Calculated properties

With PBEsol+D3(BJ), we obtain for KRbSe (F-43m, cubic) a theoretical band gap of 1.93 eV. With HSE03, we obtain for NiRhCo8 (P4/m, tetragonal) a density of states within about 0.4 eV of the Fermi level of 0.451 states/eV per atom, a spin polarisation near the Fermi level of -53.55 %, a largest spin moment on one atom of 2.112 μB and an energy of mixing from RhCo4 and NiCo4 in the I4/m structure of 7.392 meV/atom. With DFT-r2SCAN, we obtain for VPt (P4/mmm, tetragonal) (+1% axial strain in the [001] direction) a lattice constant a of 2.678 Å, a lattice constant c of 3.925 Å, a density of 14.51 g/cm³, a mean distance to the nearest neighbour of 2.678 Å, a shortest distance from Pt to its first shell of neighbours of 2.678 Å and a longest distance from Pt to its first shell of neighbours of 2.727 Å. Measurements on unstrained VPt (P4/mmm) find a = 2.694, c = 3.88 Å (diffraction). With DFT (LDA), we obtain for MgRhPdZn (F-43m, cubic) (remark: without LO-TO splitting) a highest zone-center phonon of 315 cm⁻¹. With BLYP, we obtain for Nb6RhAu (Pm-3) a volume of 18.3 Å³ per atom. Calculations on WMo2Ru5 (Fmm2) with PET-OMAD-S (machine-learned potential) yield a lowest optical phonon at the zone centre (negative if imaginary) of 91.98 cm⁻¹. With DFT-r2SCAN, we obtain for fluorite-type SrCl2 (Fm-3m) (+2.4% biaxial strain in the (111) plane) a lowest optical phonon at the zone centre (negative if imaginary) of 124.8 cm⁻¹, a mean lattice thermal conductivity at 300 K of 2.063 W/(m K), a lattice thermal conductivity across the c axis at 300 K of 1.938 W/(m K), a lattice thermal conductivity along the c axis at 300 K of 2.312 W/(m K) and a mean lattice thermal conductivity at 300 K with a single isotope of each element of 2.072 W/(m K). In the lab, unstrained SrCl2 (Fm-3m) shows a thermal conductivity of 2.11 W/(m K) (ceramic, 300 K, hot-pressed, impure, corrected for 3 vol% TiO2 opacifier) and a thermal conductivity of 2.3 W/(m K) (300 K). With DFT-HSE06, we obtain for RbTlAu2I4 (I222, orthorhombic) a formation energy of -0.74 eV per atom. With DFT-r2SCAN, we obtain for Cd2Mn5Te7 (R3m, rhombohedral) (remark: not the ground state) a density of 4.985 g/cm³, a mean distance to the nearest neighbour of 2.765 Å, a lattice constant a of 4.550 Å, a lattice constant c of 77.63 Å and a mean distance from the Mn site to its 4 nearest neighbours of 2.765 Å. Calculations on Ta2Si3C4Ge (I-4m2, tetragonal) ((110) plane strained biaxially by -4.5%) with DFT (LDA) yield a density of states within about 0.2 eV of the Fermi level of 0.535 states/eV per atom. Calculations on KAg3ZrSe4 (P-43m, cubic) (+1.6% axial strain in the [110] direction) with HISS yield a lowest optical phonon at the zone centre (negative if imaginary) of 39.34 cm⁻¹. With DFT-r2SCAN, we obtain for LuSbO4 (P21/c) a lowest optical phonon at the zone centre (negative if imaginary) of 73.83 cm⁻¹, a mean electronic relative permittivity of 4.008 and a long-wavelength refractive index (mean over directions) of 2.002. Calculations on BaCu2Sn (R-3m, rhombohedral) with DFT-r2SCAN yield a resistivity from phonons at 300 K (in the basal plane) of 20.78 μΩ cm, a resistivity from phonons at 300 K (along c) of 92.32 μΩ cm, an electron-phonon coupling constant λ of 0.462 and an electrons' mean free path at 300 K of 7.960 nm. With AM05, we obtain for SrMg2N2 (P-3m1, trigonal) (-0.75% axial strain in the [1-100] direction) an energy relative to the unstrained cell of 0.460 meV/atom and a uniaxial stress, positive in tension of -1.260 GPa. With DFT-HSE06, we obtain for CsRb2Ir3Se6 (Cm, monoclinic) a theoretical band gap of 1.96 eV. With DFT-PBEsol, we obtain for CrRh4 (I4/m, tetragonal) (+1% [100] uniaxial strain, lateral dimensions fixed) a magnetic moment of 0.27 μB per atom.